Calculated properties

[PBEsol] WGeO4 (space group P4/mmm) (remark: doubtful: it includes the strain energy of another functional's geometry): E_form = -1.59 eV atom⁻¹
[LDA] NiSb2O4 (space group P4_2/mbc, tetragonal) (remark: not the ground state; doubtful: it includes the strain energy of another functional's geometry): E_form = -1.27 eV atom⁻¹
[LDA] MgSnO2 (space group P4/nmm, tetragonal) (remark: doubtful: it includes the strain energy of another functional's geometry): E_form = -2.06 eV atom⁻¹
[PBE] Li3CaMnAs3 (space group R-3, rhombohedral): E_form = -0.59 eV atom⁻¹
[LDA] K2TeCl3I3 (space group R3m, rhombohedral) (remark: doubtful: it includes the strain energy of another functional's geometry): E_form = -1.42 eV atom⁻¹
[PBE] Tb2Ni7Si3 (space group P6/mmm, hexagonal): E_form = -0.62 eV atom⁻¹
[PBE] Be2Zn3Se2Te3 (space group R3m, rhombohedral): E_form = -0.49 eV atom⁻¹
[PBEsol] marcasite-type iron diselenide: E_form = -0.47 eV atom⁻¹; vs experiment: formation enthalpy -108.7 kJ/mol (powder, 298.15 K, assessed thermochemical data)
[PBE+D3(BJ)] BiInSe2Te (space group R3m): E_form = -0.35 eV atom⁻¹
[PBE] WMo3Se3Te5 (space group Pm) (remark: doubtful: it includes the strain energy of another functional's geometry): E_form = -0.31 eV atom⁻¹
[MACE-MPA-0 (machine-learned potential)] Lu8O8STe3 (space group P4/mmm, tetragonal): E_form = -3.09 eV atom⁻¹
[PBE] TlGaSeTe (space group Fmmm) (remark: doubtful: it includes the strain energy of another functional's geometry): E_form = -0.44 eV atom⁻¹
[PBE] MnSnTe3 (space group R3, rhombohedral): E_form = -0.14 eV atom⁻¹
[rev-vdW-DF2] GaSb2BN4 (space group Pmm2, orthorhombic): E_form = 0.42 eV atom⁻¹
[revTPSS] cubic barium bismuthate (space group Fm-3m, cubic): E_form = -1.89 eV atom⁻¹
[MACE-MPA-0 (machine-learned potential)] AlB2-type titanium diboride (space group P6/mmm, hexagonal): E_form = -1.06 eV atom⁻¹; vs experiment: formation enthalpy -323.8 kJ/mol (298 K)